Computed values

wolframite-type gallium tantalate was studied in hybrid DFT (HSE06), where its theoretical widest DOS gap near the Fermi level EF equals 5.169 eV and its theoretical energy of the lowest unoccupied state relative to the highest occupied state equals 5.169 eV. In the lab, it shows a band gap of 4.61 eV (powder, diffuse reflectance). Within hybrid DFT (HSE06), the (010) face of Ir7Rh3 (space group C2/m, no. 12) (d_slab = 5.7 Å) is found to have a D(E) averaged from about 0.2 eV below to about 0.2 eV above EF of 0.947 states/eV per atom.